Calculated properties

formula	symmetry	case	experimental value	functional	remark	cell volume per atom [Å³ per atom]
cubic As4Si3	P-43m	-	-	LDA	-	21.3
kochkarite (PbBi4Te7)	P-3m1	-0.75% biaxial strain in the (0001) plane	-	GFN1-xTB (tight binding)	-	30.2
tetragonal Cr6IrN2Ru	P4/mmm	under biaxial strain of +3% in the (001) plane	-	MACE-MPA-0 (machine-learned potential)	-	11.3
rhombohedral silicon carbide	R3m	-	SiC (P3m1): volume 10.34 Å³/atom (diffraction)	Tersoff (force field)	doubtful: it relaxed to a cell whose proportions differ from the given one's by over 8%	10.8
rhombohedral HfN5Zr4	R-3m	-	-	PBE	-	12.0
triclinic GaGe2Si	P-1	-	-	MACE-MPA-0 (machine-learned potential)	-	18.2
orthorhombic AuN3Si2	Cmc21	under biaxial strain of +2.4% in the (100) plane	-	PBEsol	-	11.5
rhombohedral Mo3Ti	R-3m	-	-	PBE	-	15.9
tetragonal Ba2BiNbO6	P4/mmm	-	-	PBEsol	-	15.7
gamma-TiAl	P4/mmm	-	-	PET-MAD-S 1.6 (machine-learned potential)	-	16.1
Cd2SeTe	P-4m2	-	-	MACE-MPA-0 (machine-learned potential)	-	33.3
trigonal selenium	P3121	-	volume 26.10 Å³/atom (diffraction)	PBE	doubtful: it relaxed to a cell whose proportions differ from the given one's by over 8%	29.5
PbAl2SnO6	Fm-3m	-	-	PET-OMat-S (machine-learned potential)	-	10.9
Pb4Te3Se	Pm-3m	-1% uniaxial strain along [110]	-	LDA	-	30.7
trigonal HfO6Zr2	P-3m1	-	-	MACE-MPA-0 (machine-learned potential)	-	11.3
L10 NiCu	P4/mmm	+1.5% biaxial strain in the (100) plane	-	PBE	-	11.5
AlCu	P63/mmc	-	AlCu (C2/m): volume 14.03 Å³/atom (diffraction)	PBE	-	15.6
B1 silver(I) chloride	-	-	volume 21.33 Å³/atom (diffraction)	PBE+D3	-	21.0
PbY2ZrO6	I-42m	-	-	PBEsol	-	14.2
tetragonal zinc tungstate	I41/a	-	ZnWO4 (P2/c): volume 11.07 Å³/atom (293 K, diffraction)	LDA	doubtful: it relaxed to a cell whose proportions differ from the given one's by over 8%	10.3
orthorhombic As2B4NP	Pmm2	at 4.5 GPa	-	PBE+D3(BJ)	-	13.0
Fe2AsSb	Amm2	-	-	PBEsol	-	15.0
HgCdZn2O4	P3m1	-	-	PET-OMat-S (machine-learned potential)	-	14.9
orthorhombic CoHf2Ni2Si4	Imm2	at 2.5 GPa	-	SCAN	-	14.8